rock-salt SnSe in No. 225 by PBEsol → volume 26.3 Å³/atom; vs experimental value: volume 27.27 Å³/atom (diffraction)
VMnFeIn in F-43m by MACE-MPA-0 (machine-learned potential) → lowest zone-center optical phonon frequency (negative if imaginary) 168.1 cm^-1
YAP (YAlO3), +1% (001) biaxial strain by HSE06 → volume 10.3 Å³/atom; vs experimental value: unstrained YAlO3 (P63/mmc): volume 12.34 Å³/atom (diffraction)
Pb4SSe3 in Cmmm by PBEsol → volume 27.6 Å³/atom